O-site N (3-fold site) in artroeite (H2PbAlO2F3) (1-in-8 replacement) was studied in DFT (PBEsol) (remark: doubtful: the result may have an error that comes from the set-up or the analysis), where its largest spin moment on one atom equals 0.215 μB.
Within hybrid DFT (HSE06), a neutral O self-interstitial in Ag2HgO4 (space group I41/a, #88) (periodic cell with 28 atoms) is found to have a calculated widest gap near the Fermi level of 1.823 eV and a calculated gap between filled and empty levels of 1.823 eV.
Within hybrid DFT (HSE06), Ge-site Bi (4-fold site) in Ge3N4 (space group I41/amd, #141) (1-in-12 replacement) (remark: doubtful: it includes the strain energy of another functional's geometry) is found to have a substitution energy of 4.47 eV.
S-site C (4-fold site) in V3S4 (space group P63/m, #176) (1-in-16 replacement) was studied in SevenNet-l3i5 (machine-learned potential), where its substitution energy equals 2.87 eV.
Within hybrid DFT (HSE06), the (100) surface of KNa4I5 (space group I4/mmm) (9.3 Å film) is found to have an electron affinity of 1.99 eV.
Within DFT (PBEsol), MgCd4Se5 (space group Cm, #8) is found to have a volume of 27.7 Å³/atom.
Within DFT (PBEsol), a (110) film of TiNiCuAl (about 8 Å thick) is found to have a lattice constant a of 4.163 Å, a lattice constant b of 5.888 Å, a mean distance to the nearest neighbour of 2.472 Å and a height between the outermost atoms of 6.348 Å.
Within DFT (r2SCAN), CrMn2C (space group Cmcm, #63) (remark: without LO-TO splitting) is found to have a highest zone-center phonon frequency of 662 cm-1.
Within WC, a thin film exposing the (100) face of SrInP (film thickness ~7 Å, plane indexed on the ordered lattice) (remark: doubtful) is found to have a density of states within about 0.2 eV of the Fermi level of 0.405 states/eV per atom.
Ga-site Mg (next to 1 As and 3 P) in In4Ga2P3As3 (space group Pm, #6) (1-in-4 replacement) was studied in DFT (r2SCAN), where its substitution energy equals 0.04 eV.
The (10-10) surface of NbCrSi (space group P-62m) (5.7 Å film) was studied in DFT (PBEsol), where its work function equals 4.29 eV.
chalcopyrite ZnSiSb2 was studied in DFT (PBEsol) (remark: without LO-TO splitting), where its highest zone-center phonon frequency equals 337 cm-1.
Within r2SCAN+D3(BJ)-ATM, the (110) face of NaO (space group Cmce, #64) (t_film = 10.7 Å) is found to have an electron affinity of 0.91 eV.
The (010) face of Ta5W (space group Cmmm, #65) (t_film = 13.8 Å) was studied in DFT (PBEsol), where its surface energy equals 2.67 J/m2.
Within DFT (PBEsol), a neutral Ni monovacancy (12-fold site) in TiNi12 (space group I4/mmm, #139) (supercell of 26 atoms, under titanium-rich conditions) is found to have a formation energy of 1.28 eV.
A neutral Ni-on-Ga antisite in MgRuNiGa (space group F-43m, #216) (periodic cell with 32 atoms) was studied in DFT (r2SCAN), where its density of states within about 0.4 eV of the Fermi level equals 0.526 states/eV per atom.
A neutral Pt vacancy (site 2 of 7) in Rh3Pt13 (space group Amm2) (32-atom cell, Rh-rich) was studied in LAK (remark: doubtful: it includes the strain energy of another functional's geometry), where its formation energy equals 0.04 eV.
Within MACE-MPA-0 (machine-learned potential), Ti6AlSnC2 (space group Fm-3m, #225) is found to have a bulk modulus of 147 GPa.
A neutral Sc monovacancy (5-fold site) in Sc8As3PTe3 (space group R-3m, #166) (periodic cell with 30 atoms) was studied in DFT (r2SCAN), where its mean outward shift of the defect site's first shell of neighbours equals 0.016 Å and its largest shift of a host atom equals 0.127 Å.
Within DFT (r2SCAN), GeSiCSn (space group C2, #5) is found to have a calculated band gap of 0.61 eV.
Within hybrid DFT (HSE06), CsKMg2As2 (space group P4mm) is found to have a mean electron effective mass of 0.17 m_e.
Within HSE06+D3(BJ), Se substituting for Cl in N5S5Cl (space group C2/c) (1 in 4) (remark: doubtful: it includes the strain energy of another functional's geometry) is found to have a substitution energy of 2.56 eV.
A thin film exposing the (001) face of FeRh2Al8 (film thickness ~11 Å, plane indexed on the ordered lattice, In replacing the outermost Al atoms) was studied in DFT (PBEsol), where its mean distance to the nearest neighbour equals 2.502 Å, its height between the outermost atoms equals 9.634 Å and its distance from a replaced site to the nearest atom of the rest of the film equals 2.670 Å.
Within r2SCAN+D3(BJ)+SOC, Sc substituting for Mg (12-fold site) in MgB7 (space group Imma) (1 in 4) is found to have a calculated widest gap near the Fermi level of 1.221 eV and a calculated gap between filled and empty levels of 0.000 eV. Experiment gives undoped MgB7 (Imma) a band gap of 1.9 eV (single crystal, UV-vis spectroscopy).
Fe-site Ni in Sc2FeCo3 (space group R-3m, #166) (1-in-4 replacement) was studied in DFT (PBEsol), where its density of states within about 0.4 eV of the Fermi level equals 1.160 states/eV per atom, its spin polarisation near the Fermi level equals -18.88 %, its net spin moment of the cell equals 8.055 μB and its largest spin moment on one atom equals 1.668 μB.
Within HSEsol, the (11-20) face of CdHg2ZnS4 (space group P3m1, #156) (t_film = 4.0 Å) is found to have a calculated smallest direct gap of 2.756 eV.
Within MACE-MPA-0 (machine-learned potential), AgCuNiSn (space group P21/m, #11) is found to have a bulk modulus of 100 GPa.
A neutral Ga-on-Sb antisite (4-fold site) in Ba2Pd4GaSb3 (space group P-4m2, #115) (periodic cell with 30 atoms) was studied in DFT (r2SCAN), where its density of states within about 0.4 eV of the Fermi level equals 0.532 states/eV per atom.
The (100) face of Cs2TiBr5I (space group I4mm, #107) (t_film = 11.5 Å) was studied in hybrid DFT (HSE06), where its ionization energy equals 6.74 eV.
Within HSEsol+SOC, the (11-20) surface of Y2LuScO6 (space group P-6m2) (5.4 Å film) is found to have an ionization energy of 5.31 eV.
The (100) face of VW (space group Cmmm, #65) (t_film = 7.7 Å) was studied in WC, where its work function equals 3.15 eV.
The (110) face of MgLaNiAl (space group Cmc21, #36) (t_film = 7.9 Å) was studied in r2SCAN+rVV10, where its work function equals 4.11 eV.